| compound | space group | system | method | volume [Å³ per atom] | measured |
|---|---|---|---|---|---|
| Li2GeWTe6 | R3 | - | PBEsol | 26 | - |
| L12 Au3Cu | - | +1% axial strain in the [001] direction | PBEsol | 16 | unstrained Au3Cu (Pm-3m): volume 17.07 Å³/atom (diffraction) |
| ordered In0.5Al0.5P0.5As0.5 | P3m1, trigonal | (0001) biaxial strain, ε = -2.4% | GFN1-xTB (tight binding) | 23 | - |
| SnZnS2 | P4mm, tetragonal | - | rev-vdW-DF2 | 22 | - |